Simulation summary

formula  symmetry  system  functional  remark  result  observed
Sc2S2Te  Immm  -  r2SCAN  -  lattice constant a 3.914 Å; lattice constant b 5.092 Å; lattice constant c 12.63 Å; density 3.715 g/cm³; mean distance to the nearest neighbour 2.637 Å  -
Nb6WPt  I4/mmm  -  r2SCAN  -  lattice constant a 4.608 Å; lattice constant c 13.07 Å; density 11.21 g/cm³; mean distance to the nearest neighbour 2.812 Å  -
V2Al  #63  -  r2SCAN  -  lattice constant a 4.251 Å; lattice constant b 9.386 Å; lattice constant c 4.161 Å; density 5.156 g/cm³; mean distance to the nearest neighbour 2.554 Å  -
ordered Mg2Si0.5Ge0.5O4  #156  -  r2SCAN  -  lattice constant a 5.968 Å; lattice constant c 4.858 Å; density 3.611 g/cm³; mean distance to the nearest neighbour 1.802 Å  -
ordered Sc0.25In0.25Al0.5N  #10  -1% biaxial strain parallel to (001)  r2SCAN  -  lattice constant a 5.205 Å; lattice constant b 3.031 Å; lattice constant c 5.344 Å; density 5.617 g/cm³; mean distance to the nearest neighbour 2.100 Å; shortest distance from In to its first shell of neighbours 2.238 Å  -
GaSiO3  #162  -  r2SCAN  -  lattice constant a 4.656 Å; lattice constant c 6.082 Å; density 4.241 g/cm³; mean distance to the nearest neighbour 1.802 Å; mean distance from Ga to its 3 nearest neighbours 1.910 Å  -
Mn5Pt  #65  -  PBEsol  doubtful  lattice constant a 3.622 Å; lattice constant b 10.90 Å; lattice constant c 3.574 Å; density 11.05 g/cm³; mean distance to the nearest neighbour 2.520 Å  -
In2NP  #156  1 GPa  r2SCAN  -  lattice constant a 3.830 Å; lattice constant c 18.99 Å; density 5.670 g/cm³; mean distance to the nearest neighbour 2.280 Å; shortest distance from N to its first shell of neighbours 2.151 Å; longest distance from N to its first shell of neighbours 2.283 Å  -
ordered ZnGe0.5Si0.5N2  #82  -2% biaxial strain parallel to (001)  r2SCAN  -  lattice constant a 4.410 Å; lattice constant c 8.709 Å; density 5.636 g/cm³; mean distance to the nearest neighbour 1.826 Å; shortest distance from Zn to its first shell of neighbours 2.016 Å; longest distance from Zn to its first shell of neighbours 2.021 Å  -
indium monosulfide (InS)  #58  -1.2% biaxial strain parallel to (100)  r2SCAN  -  lattice constant a 4.833 Å; lattice constant b 10.52 Å; lattice constant c 3.914 Å; density 4.900 g/cm³; mean distance to the nearest neighbour 2.519 Å; shortest distance from S to its first shell of neighbours 2.519 Å  InS (Pnnm): a = 4.443, b = 10.642, c = 3.94 Å (diffraction, on the paper's own axes); unstrained InS (Pnnm): density = 5.18 g/cm³
CsRbTe  #129  +3% biaxial strain parallel to (001)  r2SCAN  -  lattice constant a 6.372 Å; lattice constant c 8.542 Å; density 3.313 g/cm³; mean distance to the nearest neighbour 3.814 Å; shortest distance from Rb to its first shell of neighbours 3.768 Å; longest distance from Rb to its first shell of neighbours 3.768 Å  -
Hg2ZnSSe2  #156  -  r2SCAN  -  lattice constant a 4.159 Å; lattice constant c 20.84 Å; density 6.987 g/cm³; mean distance to the nearest neighbour 2.521 Å  -
Al4NP2As  Pmm2  +0.5% uniaxial strain along [001]  r2SCAN  -  lattice constant a 3.724 Å; lattice constant b 3.726 Å; lattice constant c 10.34 Å; density 2.995 g/cm³; mean distance to the nearest neighbour 2.234 Å; shortest distance from As to its first shell of neighbours 2.390 Å  -
TiAlO3  #148  -  r2SCAN  -  lattice constant a 4.895 Å; lattice constant c 13.76 Å; density 4.287 g/cm³; mean distance to the nearest neighbour 1.886 Å  -
K2AgIrCl6  #164  ε_[1-100] = +0.5%, uniaxial  HSE06  -  lattice constant a 7.000 Å; lattice constant c 6.873 Å; density 3.378 g/cm³; mean distance to the nearest neighbour 2.575 Å; shortest distance from Cl to its first shell of neighbours 2.354 Å; longest distance from Cl to its first shell of neighbours 2.354 Å  -
SrClBr  P21/m  -  r2SCAN  -  lattice constant a 5.826 Å; lattice constant b 4.659 Å; lattice constant c 7.597 Å; density 3.419 g/cm³; mean distance to the nearest neighbour 2.984 Å; mean distance from Sr to its 7 nearest neighbours 3.060 Å  -
LaRu2SiAs  #107  -  r2SCAN  -  lattice constant a 4.222 Å; lattice constant c 10.21 Å; density 8.105 g/cm³; mean distance to the nearest neighbour 2.564 Å; shortest distance from La to its first shell of neighbours 3.271 Å; longest distance from La to its first shell of neighbours 4.222 Å  -
ordered AlAs0.25Sb0.75  #38  -  r2SCAN  -  lattice constant a 4.285 Å; lattice constant b 8.572 Å; lattice constant c 12.11 Å; density 4.091 g/cm³; mean distance to the nearest neighbour 2.577 Å; shortest distance from Al to its first shell of neighbours 2.512 Å  -
2H-ScCuO2  #194  2.5 GPa  r2SCAN  -  lattice constant a 3.201 Å; lattice constant c 11.37 Å; density 4.625 g/cm³; mean distance to the nearest neighbour 1.894 Å; shortest distance from Sc to its first shell of neighbours 2.111 Å; longest distance from Sc to its first shell of neighbours 2.111 Å  ScCuO2 (P63/mmc) at ambient pressure: a = 3.218, c = 11.405 Å (250 K, diffraction)
zinc telluride (ZnTe)  #181  ε_[0001] = +1.5%, uniaxial  HSE06  -  lattice constant a 4.293 Å; lattice constant c 9.876 Å; density 6.098 g/cm³; mean distance to the nearest neighbour 2.705 Å; shortest distance from Zn to its first shell of neighbours 2.705 Å; longest distance from Zn to its first shell of neighbours 2.705 Å  unstrained ZnTe (F-43m): density = 5.636 g/cm³ (300 K)
ScSe2  C2/m  -  PBEsol  -  lattice constant a 6.417 Å; lattice constant b 12.67 Å; lattice constant c 3.686 Å; density 5.474 g/cm³; mean distance to the nearest neighbour 2.641 Å; mean distance from Se to its 4 nearest neighbours 2.734 Å  -
Cu2CdGeSSe3  #8  2 GPa  r2SCAN  -  lattice constant a 7.986 Å; lattice constant b 8.009 Å; lattice constant c 6.691 Å; density 5.585 g/cm³; mean distance to the nearest neighbour 2.335 Å; shortest distance from S to its first shell of neighbours 2.245 Å  -
ordered ZnS0.5Te0.5  #156  -  HSE06  -  lattice constant a 4.095 Å; lattice constant c 20.11 Å; density 4.955 g/cm³; mean distance to the nearest neighbour 2.442 Å; shortest distance from S to its first shell of neighbours 2.336 Å; longest distance from S to its first shell of neighbours 2.457 Å  -
ordered Mg0.5Zn0.5O  #156  -  r2SCAN  -  lattice constant a 3.262 Å; lattice constant c 5.131 Å; density 4.274 g/cm³; mean distance to the nearest neighbour 1.971 Å; shortest distance from Zn to its first shell of neighbours 1.982 Å; longest distance from Zn to its first shell of neighbours 1.984 Å  -
Cd2Sn2AsSb3  C2  -  r2SCAN  -  lattice constant a 14.21 Å; lattice constant b 6.480 Å; lattice constant c 6.448 Å; density 5.637 g/cm³; mean distance to the nearest neighbour 2.721 Å; β of the conventional cell 116.4 °  -
α-tin(II) sulfide  #62  -0.75% biaxial strain parallel to (001)  r2SCAN  -  lattice constant a 11.26 Å; lattice constant b 3.925 Å; lattice constant c 4.597 Å; density 4.928 g/cm³; mean distance to the nearest neighbour 2.635 Å; shortest distance from Sn to its first shell of neighbours 2.635 Å  SnS (Pnma): a = 11.2, b = 3.987, c = 4.334 Å (diffraction, on the paper's own axes); unstrained SnS (orthorhombic, Pnma): density = 5.2 g/cm³
Na2NiZnO4  P2/m  +1.2% uniaxial strain along [100]  r2SCAN  -  lattice constant a 5.317 Å; lattice constant b 2.925 Å; lattice constant c 5.508 Å; density 4.806 g/cm³; mean distance to the nearest neighbour 2.038 Å; shortest distance from Ni to its first shell of neighbours 1.919 Å  -
silicon phosphide (SiP)  #160  -  rev-vdW-DF2  -  lattice constant a 3.529 Å; lattice constant c 22.76 Å; density 2.397 g/cm³; mean distance to the nearest neighbour 2.280 Å; shortest distance from Si to its first shell of neighbours 2.279 Å; longest distance from Si to its first shell of neighbours 2.371 Å  SiP (Cmc21): density = 2.4 g/cm³ (powder)
Al5P2AsN2  #119  3 GPa  r2SCAN  -  lattice constant a 3.606 Å; lattice constant c 24.12 Å; density 3.176 g/cm³; mean distance to the nearest neighbour 2.144 Å; shortest distance from Al to its first shell of neighbours 1.956 Å; longest distance from Al to its first shell of neighbours 2.361 Å  -
InScCu2O2Te2  P4mm  at 5 GPa  r2SCAN  -  lattice constant a 3.792 Å; lattice constant c 9.252 Å; density 7.165 g/cm³; mean distance to the nearest neighbour 2.351 Å; shortest distance from Te to its first shell of neighbours 2.579 Å; longest distance from Te to its first shell of neighbours 2.619 Å  -
ScInZnSe3  #63  -  PBEsol  -  lattice constant a 3.883 Å; lattice constant b 14.14 Å; lattice constant c 10.21 Å; density 5.473 g/cm³; mean distance to the nearest neighbour 2.610 Å  -
SRO (SrRuO3)  #140  -1% biaxial strain parallel to (110)  r2SCAN  -  lattice constant a 5.506 Å; lattice constant c 7.897 Å; density 6.569 g/cm³; mean distance to the nearest neighbour 2.086 Å; shortest distance from O to its first shell of neighbours 1.961 Å; longest distance from O to its first shell of neighbours 1.991 Å  unstrained SrRuO3 (orthorhombic, Pnma): density = 6.484 g/cm³